Computed values

Q: What does DFT (PBE) give for rubidium aluminate (Pna2<sub>1</sub>, #33) (-1% biaxial strain in the (001) plane)?
A: The a-axis lattice constant is 5.632 Å, the b lattice parameter is 7.880 Å, the cell length c is 5.774 Å, the crystallographic density D<sub>x</sub> is 3.744 g/cm3, the mean NN distance is 2.047 Å and the shortest Rb nearest-neighbour distance is 2.881 Å.

Q: What does r2SCAN meta-GGA give for In<sub>2</sub>GaAlSb<sub>4</sub> (Pmm2, #25) (+3% uniaxial strain along [010])?
A: The a-axis lattice constant is 4.489 Å, the b lattice parameter is 9.253 Å, the cell length c is 6.267 Å, the crystallographic density D<sub>x</sub> is 5.188 g/cm3, the mean NN distance is 2.729 Å and the shortest Al nearest-neighbour distance is 2.694 Å.

Q: What does PBE+D3(BJ) give for SnZnO<sub>2</sub> (P4/nmm, #129)?
A: The a-axis lattice constant is 3.885 Å, the cell length c is 7.865 Å, the crystallographic density D<sub>x</sub> is 6.046 g/cm3 and the mean NN distance is 2.079 Å.

Task: estimate the DFT (PBEsol) result for a sheet of Ga<sub>4</sub>Te<sub>2</sub>SeS (-1% uniaxial strain along a shortest lattice vector).
Answer: a-axis lattice constant 3.825 Å, b lattice parameter 6.656 Å, mean NN distance 2.454 Å, separation of the outermost nuclei along the surface normal 5.179 Å, shortest Te nearest-neighbour distance 2.621 Å and longest Te–X distance (X = first-shell neighbor) 2.665 Å

Q: What does DFT (PBEsol) give for AlBN<sub>2</sub> (P3m1, #156) (-2% biaxial strain in the (0001) plane)?
A: The a-axis lattice constant is 2.785 Å, the cell length c is 9.410 Å, the crystallographic density D<sub>x</sub> is 3.458 g/cm3, the mean NN distance is 1.648 Å, the shortest N nearest-neighbour distance is 1.518 Å and the longest N–X distance (X = first-shell neighbor) is 1.892 Å.

Task: estimate the r2SCAN meta-GGA result for Ba2ZrTiO6 (P4/mmm) (+2% biaxial strain in the (110) plane).
Answer: a-axis lattice constant 5.810 Å, cell length c 4.209 Å, crystallographic density D<sub>x</sub> 5.961 g/cm3, mean NN distance 2.202 Å, shortest Ti nearest-neighbour distance 1.952 Å and longest Ti–X distance (X = first-shell neighbor) 2.105 Å

Task: estimate the DFT (PBE) result for β-quartz silicon(IV) oxide (-2% biaxial strain in the (0001) plane).
Answer: a-axis lattice constant 5.005 Å, cell length c 5.718 Å, crystallographic density D<sub>x</sub> 2.413 g/cm3, mean NN distance 1.618 Å, shortest O nearest-neighbour distance 1.618 Å and longest O–X distance (X = first-shell neighbor) 1.618 Å
In experiments on unstrained SiO2 (high quartz (hexagonal, called α in source), P6222), the density is 2.533 g/cm³ (high-temperature form). In experiments on unstrained SiO2 (β-quartz, P6222), a = 5.01, c = 5.446 Å.

Q: What does r2SCAN meta-GGA give for Co2NiAl4 (Cm)?
A: The a-axis lattice constant is 8.966 Å, the b lattice parameter is 3.022 Å, the cell length c is 6.333 Å, the crystallographic density D<sub>x</sub> is 5.528 g/cm3, the mean NN distance is 2.420 Å and the angle between the a and c axes of the conventional cell is 95.15 degrees.

Q: What does DFT (PBEsol) give for Rb<sub>4</sub>KNaAu<sub>2</sub>O<sub>2</sub> (P4/mmm, #123)?
A: The a-axis lattice constant is 5.551 Å, the cell length c is 9.602 Å, the crystallographic density D<sub>x</sub> is 4.658 g/cm3, the mean NN distance is 2.769 Å, the shortest K nearest-neighbour distance is 2.579 Å and the longest K–X distance (X = first-shell neighbor) is 2.579 Å.

Q: What does DFT (PBE) give for rhombohedral elemental bismuth?
A: The a-axis lattice constant is 4.583 Å, the cell length c is 12.16 Å, the crystallographic density D<sub>x</sub> is 9.414 g/cm3, the mean NN distance is 3.108 Å and the shortest Bi nearest-neighbor distance is 3.108 Å.
Experiment gives it a = 4.537, c = 11.838 Å (As type, hexagonal axes, X-ray diffraction) and a density of 9.8 g/cm³ (A7, 293 K).

Q: What does DFT (PBEsol) give for monoclinic ordered In0.25Ga0.25Al0.5Sb (Cm)?
A: The a-axis lattice constant is 14.61 Å, the b lattice parameter is 4.415 Å, the cell length c is 7.647 Å, the crystallographic density D<sub>x</sub> is 4.960 g/cm3, the mean NN distance is 2.673 Å and the angle between the a and c axes of the conventional cell is 100.0 degrees.

Q: What does DFT (PBEsol) give for TiAl2 (Cmmm) (+1.5% biaxial strain in the (001) plane)?
A: The a-axis lattice constant is 3.961 Å, the b lattice parameter is 12.23 Å, the cell length c is 3.929 Å, the crystallographic density D<sub>x</sub> is 3.552 g/cm3, the mean NN distance is 2.735 Å and the shortest Ti nearest-neighbour distance is 2.735 Å.
When TiAl2 (Cmmm) is measured, a = 3.959, b = 12.094, c = 4.032 Å (diffraction, on the paper's own axes). When unstrained TiAl2 (I41/amd) is measured, the density is 3.512 g/cm³ (X-ray density).

Task: estimate the PBE+D3(BJ) result for TiSnSe<sub>4</sub> (P3m1, #156) (-1% biaxial strain in the (0001) plane).
Answer: a-axis lattice constant 3.639 Å, cell length c 12.14 Å, crystallographic density D<sub>x</sub> 5.755 g/cm3, mean NN distance 2.627 Å, shortest Se nearest-neighbour distance 2.574 Å and longest Se–X distance (X = first-shell neighbor) 2.680 Å

Task: estimate the DFT (PBE) result for Pb<sub>5</sub>STe<sub>4</sub> (I4/mmm, #139) (at 1.5 GPa).
Answer: a-axis lattice constant 4.529 Å, cell length c 31.89 Å, crystallographic density D<sub>x</sub> 8.015 g/cm3 and mean NN distance 3.123 Å

Q: What does DFT (PBE) give for InGaScAlO<sub>6</sub> (R3, #146) (+1.5% uniaxial strain along [0001])?
A: The a-axis lattice constant is 5.203 Å, the cell length c is 14.13 Å, the crystallographic density D<sub>x</sub> is 5.301 g/cm3, the mean NN distance is 1.989 Å, the shortest In nearest-neighbour distance is 2.109 Å and the longest In–X distance (X = first-shell neighbor) is 2.310 Å.

Task: estimate the DFT (PBEsol) result for SiGe (Pmma, #51) (-1.6% uniaxial strain along [001]).
Answer: a-axis lattice constant 3.944 Å, b lattice parameter 3.954 Å, cell length c 5.463 Å, crystallographic density D<sub>x</sub> 3.926 g/cm3, mean NN distance 2.383 Å and shortest Ge nearest-neighbour distance 2.402 Å

Q: What does DFT (PBEsol) give for TiHfCN (P4/mmm, #123)?
A: The a-axis lattice constant is 3.152 Å, the cell length c is 4.370 Å, the crystallographic density D<sub>x</sub> is 9.654 g/cm3, the mean NN distance is 2.185 Å, the shortest Hf nearest-neighbour distance is 2.185 Å and the longest Hf–X distance (X = first-shell neighbor) is 2.229 Å.

Q: What does PBE+U give for Li2MnInF7 (Imma)?
A: The a-axis lattice constant is 7.875 Å, the b lattice parameter is 10.83 Å and the cell length c is 7.164 Å.

Task: estimate the DFT (PBE) result for corundum-type In2O3 (R-3c) (+1.2% biaxial strain in the (0001) plane).
Answer: a-axis lattice constant 5.648 Å, cell length c 14.60 Å, crystallographic density D<sub>x</sub> 6.862 g/cm3, mean NN distance 2.171 Å, shortest O nearest-neighbour distance 2.171 Å and longest O–X distance (X = first-shell neighbor) 2.299 Å
When unstrained In2O3 (hexagonal, R-3c) is measured, the density is 7.311 g/cm³. When unstrained In2O3 (α, corundum, R-3c) is measured, a = 5.487, c = 14.51 Å.

Task: estimate the PBE+D3(BJ) result for orthorhombic TiMo2ReS8 (Pmm2).
Answer: a-axis lattice constant 3.186 Å, b lattice parameter 11.67 Å, cell length c 5.524 Å, crystallographic density D<sub>x</sub> 5.520 g/cm3, mean NN distance 2.390 Å and shortest Re nearest-neighbour distance 2.385 Å

Task: estimate the DFT (PBE) result for Ga<sub>2</sub>AsBi (P3m1, #156) (-2% uniaxial strain along [1-100]).
Answer: a-axis lattice constant 4.246 Å, cell length c 7.128 Å, crystallographic density D<sub>x</sub> 6.232 g/cm3, mean NN distance 2.571 Å, shortest Ga nearest-neighbour distance 2.515 Å and longest Ga–X distance (X = first-shell neighbor) 2.783 Å

Task: estimate the DFT (PBE) result for Fe9Pt2Pd (P4/mmm).
Answer: a-axis lattice constant 3.708 Å, cell length c 11.36 Å, crystallographic density D<sub>x</sub> 10.63 g/cm3 and mean NN distance 2.622 Å

Task: estimate the DFT (PBE) result for Li<sub>2</sub>RhNi<sub>2</sub>C<sub>2</sub> (Pbam, #55).
Answer: a-axis lattice constant 5.309 Å, b lattice parameter 9.357 Å and cell length c 2.725 Å

Task: estimate the DFT (PBEsol) result for HfTa2Nb2N5 (I4mm) (+0.75% biaxial strain in the (001) plane).
Answer: a-axis lattice constant 3.120 Å, cell length c 22.24 Å, crystallographic density D<sub>x</sub> 12.21 g/cm3, mean NN distance 2.185 Å, longest N–X distance (X = first-shell neighbor) 2.356 Å and out-of-plane strain ε<sub>⊥</sub> for the (001) orientation -0.361 %